Computed values

Mg2Hg4Se5S (Cm, monoclinic) by HSE06 => highest Γ-point phonon frequency of the simulation cell 333.9 cm^-1, alloy formation enthalpy from the Cmc21 parent compounds MgHg2S3 and MgHg2Se3 -4.099 meV/atom
RbScO2 (I-42d), on the lattice of RbAlO2 by HSE06 => calculated energy gap 5.97 eV
ZnGaAsS (R3m, rhombohedral), +0.75% isotropic strain within the (0001) plane by PBEsol => mean atomic volume 21.3 Å³ per atom
LaNiCuGa (R3m, rhombohedral), uniaxial [1-100] strain of -1.5% by r²SCAN => c-axis length 14.79 Å, ρ 7.303 g/cm3, average nearest-neighbor distance 2.534 Å, d_min(Ga–first shell) 2.414 Å, maximum distance from Ga to its first-shell neighbors 2.514 Å, mean strain normal to the load axis 0.493 %
TiMoTe4 (P-6m2, hexagonal) by LDA => lowest optical phonon frequency at Γ (imaginary shown as negative) 27.98 cm^-1
Rh5CuAl4 (P4/mmm, tetragonal) by PBEsol => resistivity ρ at 300 K 8.7 μΩ·cm
Mg3Rh3Ge (R-3m, rhombohedral) by PET-MAD-S 1.6 (machine-learned potential) => elastic stiffness constant C44 62.94 GPa, Poisson's ratio (Voigt–Reuss–Hill average) 0.269, longitudinal acoustic velocity (polycrystalline average) 5.433 km/s, polycrystalline transverse sound velocity 3.056 km/s, elastic Debye temperature θ_D 402.3 K
Ba3Sr4O7 (Immm), -3.6% uniaxial strain along [001], other dimensions held by PBEsol0+SOC => calculated minimum direct energy gap 4.314 eV
ZnS (P4_2/mnm, tetragonal) by AM05 => mean atomic volume 20.8 Å³ per atom; vs experimental value: ZnS (8-layer polytype, P63mc): volume = 19.71 Å³/atom (diffraction)
Tc2As3P5 (P1, triclinic), in the Mn2As3P5 lattice by r²SCAN => calculated minimum direct energy gap 0.554 eV
KIF6 (R-3) by r²SCAN => ρ 3.723 g/cm3, average nearest-neighbor distance 2.106 Å, mean I-site bond distance (CN = 6) 1.998 Å
GaAlO2 (R-3m, rhombohedral), uniaxial [1-100] strain of -2.4% by PET-MAD-S 1.6 (machine-learned potential) => E_strain 6.395 meV/atom, uniaxial tensile stress (negative in compression) -8.547 GPa
C (Fd-3m), +3.38% shear strain between [001] and [110] by HSE06 => lowest optical phonon frequency at Γ (imaginary shown as negative) 1329 cm^-1
double perovskite Sr2AlTaO6 (Fm-3m) by rSCAN => calculated energy gap 4.17 eV
TiCoAuGa (I-4m2, tetragonal), at a pressure of 4 GPa by LDA => average DOS within approximately ±0.2 eV of the Fermi level 0.525 states/eV per atom, average v_F 2.195 10⁵ m/s, spin polarisation near the Fermi level 25.65 %, maximum local spin moment 0.814 Bohr magnetons
YNiLiSi2 (I-4m2, tetragonal) by r²SCAN => average DOS within approximately ±0.2 eV of the Fermi level 0.396 states/eV per atom
BaHfAs2O8 (C2/m, monoclinic) by SevenNet-0 (machine-learned potential) (remark: without LO-TO splitting) => highest Γ-point phonon frequency 909 cm^-1
CaMgAu2Ga (I-4m2, tetragonal) by PBEsol => lowest optical phonon frequency at Γ (imaginary shown as negative) 60.88 cm^-1, ab-plane electron-phonon resistivity at room temperature 14.90 μΩ·cm, ρ_ph(300 K) along c 16.32 μΩ·cm, electron-phonon coupling strength λ 0.447, electron MFP at room temperature 7.808 nm
AgCu2PS4 (Pmn2_1, orthorhombic) by HSE06 => calculated energy gap 2.48 eV
cubic BaZrO3 (Pm-3m, cubic), uniaxial [001] strain of +2% by optB88-vdW => calculated energy gap 3.14 eV; vs experimental value: unstrained BaZrO3 (cubic perovskite, Pm-3m): band gap = 5.3 eV
TaZn3 (P-6m2, hexagonal) by PBEsol => bulk modulus 122 GPa
Ti2ZnSn (I4/mmm, tetragonal) by PBEsol => lowest optical phonon frequency at Γ (imaginary shown as negative) 153.1 cm^-1, ab-plane electron-phonon resistivity at room temperature 16.14 μΩ·cm, ρ_ph(300 K) along c 35.28 μΩ·cm, electron-phonon coupling strength λ 0.286, electron MFP at room temperature 6.531 nm
Cs3RbAu2Bi2 (Pm, monoclinic) by r²SCAN => ΔH_f -0.55 eV per atom
HfPd2 (P6/mmm, hexagonal) by HISS => mean atomic volume 17.1 Å³ per atom
B4AlPSb4 (R3m, rhombohedral) by PBEsol => ΔH_f 0.34 eV per atom
B2PAs (P-4m2, tetragonal) by HSE06 => lowest optical phonon frequency at Γ (imaginary shown as negative) 261.6 cm^-1
In2Al3As3Bi2 (Imm2, orthorhombic) by r²SCAN (remark: without LO-TO splitting) => highest Γ-point phonon frequency 341 cm^-1
Au2AgSn (I-4m2) by r²SCAN => ΔH_f -0.02 eV per atom
BeMg3S4 (Cm) by v2-sregTM (remark: doubtful) => m_e* 0.49 m_e
CrMoCo8 (P4/m, tetragonal) by PET-OMat-S (machine-learned potential) (remark: without LO-TO splitting) => highest Γ-point phonon frequency 244 cm^-1
CuPbAsO4 (P-1, triclinic) by rev-vdW-DF2 (remark: doubtful: it includes the strain energy of another functional's geometry) => ΔH_f -1.22 eV per atom
Ga3AlP4 (Cm, monoclinic) by PBE0 => calculated energy gap 2.06 eV